Calculated properties

monoclinic TlHg₂Cl₅(100) (P2₁/m, no. 11) by r²SCAN+rVV10 => surface energy per unit area 0.2 J m-2
CsHgScSe3 (P3m1) by HSEsol => formation energy per atom -1.3 eV atom⁻¹
tetragonal TmScRh₂Te₂ (P4̄m2, no. 115) by r²SCAN+rVV10 => calculated density 8.84 g/cc, signed distance to the hull of all other phases (positive above) 5 meV per atom
BiInO3 (R3c) by r²SCAN+rVV10 => net magnetization 0.0 μB/atom
Ti2MoC3 (P63/mmc) by DFT-r2SCAN => B0 299 GPa
orthorhombic Li₃BO(013) (Immm, no. 71) by DFT-r2SCAN => vacuum work function 1.3 eV
tetragonal KIn₂PTe₂ (P4̄m2, no. 115) by r²SCAN+rVV10 => B0 34 GPa
beta-trisilicon tetranitride by DFT-HSE06 => calculated smallest direct band-gap energy Eg,dir 6.03 eV, calculated density 3.21 g/cc, signed distance to the hull of all other phases (positive above) -511 meV per atom [experiment: density 3.1 g/cm³ (β, ceramic, hot-pressed); Si3N4 (cubic spinel, Fd-3m): band gap 4.8 eV (powder, soft X-ray absorption and emission spectroscopy)]
orthorhombic tricopper germanide by r²SCAN, quasi-harmonic to first order => r2SCAN-calculated average linear thermal expansivity at room temperature 19.1 ×10⁻⁶ K⁻¹, r2SCAN-calculated mean Grüneisen constant at room temperature 2.49, αV BT (300 K, r²SCAN) 8.00 MPa/K
trigonal Pb₃BiTe₂ (P3̄m1, no. 164) by r²SCAN+rVV10 => photon-energy span of the hyperbolic band 0.00 eV, C* value in CIELAB colour space 1, lightness in CIE L*a*b* colour space 90, color coordinate a* -1, b* (yellowness/blueness) 0.0, lowest plasma energy ħω_p over all polarisations 3.47 eV
orthorhombic ThZr₂Pd (Cmcm, no. 63) by DFT-r2SCAN => formation energy per atom -0.3 eV atom⁻¹
GaSe (Pnnm) by r²SCAN+rVV10 => formation energy per atom -0.6 eV atom⁻¹ [experiment: GaSe (phase not stated): formation enthalpy -146.4 kJ/mol (298 K)]
tetragonal ZnCo₂S₃ (I4̄m2, no. 119) by DFT-HSE06 => calculated VBM–CBM gap 2.7 eV
wolframite-type scandium orthoniobate (P2/c, no. 13), wavelength: 193 by HSE06 with independent particles => optical absorption coefficient at 193 nm (HSE06 bands) 65.45 per μm, independent-particle optical dielectric constant from the HSE06 band structure 4.41, constringence from HSE06 hybrid-functional bands 32.5
rhombohedral ZnAlAsSe (R3m, no. 160) by DFT-r2SCAN => calculated density 4.49 g/cc, atomization energy per atom 3.35 eV atom⁻¹
tetragonal LaMo₂Si₂C (P4/mmm, no. 123) by DFT-r2SCAN => TDDFT absorption depth at 30.4 nm 18.8 nm, TDDFT absorption depth at 58.4 nm 12.4 nm, reflectivity at 30.4 nm (TDDFT) 0.71 %, reflectivity at 58.4 nm (TDDFT) 7.6 %